| Compound | Space group | Case | Method | Theoretical bandgap [eV] | experiment |
|---|---|---|---|---|---|
| TiZr3Se8 | R-3m | - | DFT (LDA) | 0.00 | - |
| Zn2SrCs2Se3S | Cm | - | DFT (r2SCAN) | 2.33 | - |
| Zn3Hg4CdTe8 | P3m1 | - | hybrid DFT (HSE06) | 0.61 | - |
| Sc4Se3S | Pm-3m | - | hybrid DFT (HSE06) | 0.00 | - |
| Mg6SO3Se2 | P1 | at 3 GPa | GW (G0W0@HSE06) | 4.84 | - |
| GaAl2InAs2Sb2 | Pm | - | HISS | 1.00 | - |
| W4NbTa3 | P4/mmm | - | DFT (r2SCAN) | 0.00 | - |
| Al3GaS3Se3 | R3 | - | hybrid DFT (HSE06) | 2.02 | - |
| AuRaSF | P4/nmm | - | EV93 | 0.76 | - |
| Ba3In2O6 | I4/mmm | - | hybrid DFT (HSE06) | 2.10 | band gap = 2.8 eV (tetragonal, powder) |
| CuCa2Si | Fm-3m | - | hybrid DFT (HSE06) | 0.00 | - |
| MnCr2 | Cmcm | - | WC | 0.00 | - |